rocksaline MgMoN2, calcium atom occupying a magnesium lattice site (Ca_{Mg}), 1 in 8 / SevenNet-0 (machine-learned potential) / substitution energy -0.32 eV
PtAg2Cu3 in Pmmm, cadmium atom occupying a silver lattice site (Cd_{Ag}), 1 in 12 / WC (remark: doubtful: it includes the strain energy of another functional's geometry) / substitution energy -0.51 eV
Hf4S3Se5 in Pm, neutral Hf vacancy (site 1 of 4), 24-atom cell / optB88-vdW (remark: doubtful: the cell, or its vacuum, may be too small for this result) / calculated widest gap near the Fermi level 0.593 eV / calculated gap between filled and empty levels 0.035 eV
diplatinum silicide (Pt2Si) in I4/mmm, manganese atom occupying a silicon lattice site (Mn_{Si}), 1 in 8 / r2SCAN+rVV10 / spin polarisation near the Fermi level 0.29 % / net spin moment of the cell 4.698 μB / largest spin moment on one atom 4.000 μB
AuTlS2 in P4/mbm / HISS+SOC / mean electron mass 0.33 electron masses
Ag6GeSO8 in I41/amd / r2SCAN / volume 13.9 Å³ per atom [experiment: volume 14.42 Å³/atom (diffraction)]
double perovskite Ba2MgUO6, neutral interstitial hydrogen (H_{i}), 40-atom cell / HSE06 / calculated widest gap near the Fermi level 1.797 eV / calculated gap between filled and empty levels 1.427 eV / net spin moment of the cell 1 μB / largest spin moment on one atom 0.818 μB
Ti2TaSiGe5 in C2 / HSE03 / calculated band gap 0.00 eV
InAl3P4 in R3m, neutral vacant aluminum site (Va_{Al}) (site 1 of 3), 32-atom cell / LAK (remark: doubtful: the moment doesn't fit the electron count, so bands are partly filled on this k-mesh) / net spin moment of the cell 1.444 μB / largest spin moment on one atom 0.223 μB
Cd4ZnSTe4 (11-20) surface in R3m, 6.6 Å film / vdW-DF2 (remark: doubtful: it includes the strain energy of another functional's geometry) / surface energy 0.27 J/m²
Sr2UCuAgS5 in Cm / PBEsol / largest spin moment on one atom 1.962 μB / energy of mixing from Sr2UCu2S5 and Sr2UAg2S5 in the C2/m structure 6.707 meV/atom
Y9Al3N2 in P-3m1, neutral nitrogen self-interstitial (N_{i}), 28-atom cell / HSE06 / density of states within about 0.4 eV of the Fermi level 0.474 states/eV per atom
Hf5SnSb2 (101) surface in I4/mcm, 12.5 Å film / PBEsol / density of states within about 0.2 eV of the Fermi level 0.840 states/eV per atom
rocksalt indium phosphide in Fm-3m, nickel atom occupying an indium lattice site (Ni_{In}), 1 in 16 / HSE06 / density of states within about 0.4 eV of the Fermi level 0.318 states/eV per atom
ScCuSe2 (11-20) surface in P3m1, 15.5 Å film / HISS (remark: doubtful: it includes the strain energy of another functional's geometry) / surface energy 0.59 J/m²
Sc4InC2S in P-6m2, neutral interstitial nitrogen (N_{i}), 32-atom cell, from the pure elements / MS-PBEl (remark: doubtful: it includes the strain energy of another functional's geometry) / defect formation energy 0.08 eV